Calculated properties

crystal; space group; system; theory; remark; result; experimental value
AlScSi2O7; C2; +0.75% (100) biaxial strain; PBEsol; -; theoretical band gap 4.54 eV; -
Ni3PtPd3Fe; P-4m2; -; PBE; -; net magnetic moment μ 0.77 Bohr magnetons per atom; -
MoIr; R-3m; -; PBE+SOC; -; theoretical band gap 0.00 eV; MoIr (Pmma): band gap 0 eV (a metal, no gap)
ordered Ga0.5Al0.5N; Cm; +2% biaxial strain parallel to (100), zero out-of-plane strain; PBEsol; -; "strain energy E_s 11.91 meV atom⁻¹; ⟨σ_∥⟩ (tension positive) 8.565 GPa"; -
CdHgAsI; R3m; +2.25% biaxial strain in the (11-20) plane; MACE-MPA-0 (machine-learned potential); -; atomic volume 35.9 Å³/atom; -
Si6Ge3CSn2; Cm; -0.75% (001) biaxial strain; GFN1-xTB (tight binding); -; atomic volume 21.4 Å³/atom; -
SnIn; C2/m; on the lattice of AgIn; revPBE; without LO-TO splitting; ω_max(Γ) 199 cm-1; -
CdInGaTe4; P222; -; PBEsol; doubtful; "average ε_∞ 10.85; directionally averaged long-wavelength refractive index 3.294"; -
RuNb4; I4/mmm; at 3 GPa; MACE-MPA-0 (machine-learned potential); -; atomic volume 17.3 Å³/atom; -
aluminium tantalate; C2/m; -3% (001) biaxial strain; PBEsol; -; "lattice constant a 11.80 angstrom; cell parameter along the b axis 3.672 angstrom; length of lattice vector c 6.571 angstrom; calculated density 6.648 g cm⁻³; average distance from each atom to its closest neighbor 1.833 angstrom; shortest Ta nearest-neighbour distance 1.814 angstrom"; "AlTaO4 (C2/m): a = 12.135, b = 3.776, c = 6.449 Å (database entry for the structure in Z. Anorg. Allg. Chem. 596, on the paper's own axes); unstrained AlTaO4 (alumotantite, Pbcn): density 7.47 g/cm³"
A15 trivanadium silicide; -; 8 GPa; PBEsol; -; DOS within ~0.2 eV of E_F 1.486 states/eV per atom; -
cubic strontium difluoride; Fm-3m; -; PW91; -; theoretical smallest direct gap 7.209 eV; -